Simulation summary

hexagonal HgBiO$_2$ (P6$_3$/mmc) by PBE+SOC -> near-Fermi-level density of states (DOS, window half-width ≈ 0.2 eV) 0.565 states/eV per atom
monoclinic PtBrCl (Cc) by rev-vdW-DF2 -> a-axis lattice constant 12.17 Å, cell length b 3.759 Å, c-axis length 6.826 Å, ρ$_{calc}$ 6.816 g/cm3, mean nearest-neighbor separation 2.374 Å, β (conventional cell) 104.3 degrees
alpha-Si3N4 (P31c), -1.5% biaxial strain in the (10-10) plane, other dimensions held by HSE06@PBE -> calculated band gap 6.06 eV; vs observed: unstrained Si3N4 (P31c): optical gap 5.6 eV (powder, diffuse reflectance edge)
MgZnCl4 (C2/m), -1.6% biaxial strain in the (100) plane by PBEsol+D3 (remark: doubtful) -> harmonic average of the effective mass of holes over crystal directions 1.226 m₀
hexagonal close-packed Zn, uniaxial ε_[0001] = +2%, ε$_⊥$ = 0 by TPSS -> near-Fermi-level density of states (DOS, window half-width ≈ 0.2 eV) 0.196 states/eV per atom
rhombohedral ordered AgTa$_{0.5}$Nb$_{0.5}$O$_3$ (R3), (0001) biaxial strain, ε = +1.5% by PBEsol -> harmonic average of the effective mass of holes over crystal directions 2.168 m₀, strain-induced change in total energy 3.586 meV per atom, avg. in-plane stress (+ = tension) 3.407 GPa
trigonal ordered InTe$_{0.5}$Se$_{0.25}$S$_{0.25}$ (P3m1), (0001) plane strained biaxially by -4.5%, remaining dimensions unchanged by PBE0 -> calculated band gap 1.63 eV
B2 CoAl (Pm-3m) by PBEsol -> Debye characteristic temperature from elastic data 640.6 K; vs observed: Debye temperature 630 K (calorimetric, adiabatic low-temperature calorimetry)